Within HSE12s, Nb2Co2GaBi in No. 122 is found to have a computed band gap of 1.15 eV.

Measurements on unstrained SrFeO3 (Pm-3m) find a saturation moment per atom of 0.7 μB (in a saturating field, 4 K, pulsed-field magnetization along [111]). cubic perovskite strontium ferrate(IV) (+2% biaxial strain in the (001) plane) was studied in WC, where its net moment equals 0.70 μB/atom.

Within PBEsol, Mn2CoSi3 in No. 65 (+4.5% uniaxial strain along [100], other dimensions held) is found to have a density of states within about 0.4 eV of the Fermi level of 0.657 states/eV per atom, a largest spin moment on one atom of 1.668 μB and a uniaxial stress, positive in tension of 12.78 GPa.

Pd7Ge in No. 225 was studied in AM05, where its density of states within about 0.2 eV of the Fermi level equals 1.271 states/eV per atom, its shear modulus (Hill average) equals 54.94 GPa, its Young's modulus (Hill average) equals 151.3 GPa, its elastic constant C11 equals 242.8 GPa, its elastic constant C12 equals 187.2 GPa and its elastic constant C44 equals 86.42 GPa.

In the lab, BiOBr (P4/nmm) shows a volume of 20.64 Å³/atom (diffraction). Within HSE06+D3, tetragonal bismuth oxybromide in No. 129 is found to have a volume of 21.5 Å³/atom.

Ni4Au2Ag3 in No. 12 (on the lattice of Pd4Au2Ag3) was studied in PBEsol, where its net moment equals 0.16 μB/atom.

Within r2SCAN, Zn3Mn3Se2Te4 in No. 156 is found to have a computed band gap of 0.00 eV.

TlYbBr3 in No. 221 (on the lattice of CsYbBr3) was studied in PBEsol, where its bulk modulus equals 22 GPa.

Experimentally, Al2SiO5 (Pnma) has a band gap of 9.1 eV (single crystal, XPS valence edge plus core-level electron energy loss onset). Within HSE06, sillimanite (Al2SiO5) is found to have a computed band gap of 7.09 eV.

Within r2SCAN, Mg3Pt3Zn2 in Immm (+1.5% biaxial strain in the (001) plane, other dimensions held) is found to have a density of states within about 0.2 eV of the Fermi level of 0.246 states/eV per atom, an energy relative to the unstrained cell of 5.704 meV/atom and a mean in-plane stress, positive in tension of 3.906 GPa.

Within QSGW, La2ScAlO6 in No. 148 is found to have an onset of strong absorption (10 per μm) of 7.425 eV, a reflectance at 589 nm of 10.81 %, a refractive index at 589 nm of 1.980, an extinction coefficient at 589 nm of 0.000, a refractive index at 193 nm of 2.346 and an extinction coefficient at 193 nm of 0.000.

copper(I) telluride in No. 63 (-1% biaxial strain in the (010) plane) was studied in r2SCAN+D3(BJ), where its longest distance from Te to its first shell of neighbours equals 2.542 Å and its strain normal to the (010) plane equals 1.091 %.

CdAl4Sb4Se in No. 160 (+2.4% uniaxial strain along [11-20]) was studied in HSE06, where its lattice constant a equals 4.361 Å, its lattice constant c equals 53.09 Å, its density equals 4.412 g/cm³, its mean distance to the nearest neighbour equals 2.622 Å, its shortest distance from Al to its first shell of neighbours equals 2.413 Å and its longest distance from Al to its first shell of neighbours equals 2.689 Å.

Ge3AsO4F3 in No. 146 (at 4 GPa) was studied in MACE-MPA-0 (machine-learned potential), where its volume equals 14.9 Å³/atom.

Within PBEsol, LaNi4Co in Cmmm is found to have a computed band gap of 0.00 eV.

Ga5Al3TeSe7 in P3m1 (-1.5% biaxial strain in the (0001) plane) was studied in r2SCAN+D3(BJ), where its volume equals 24.8 Å³/atom.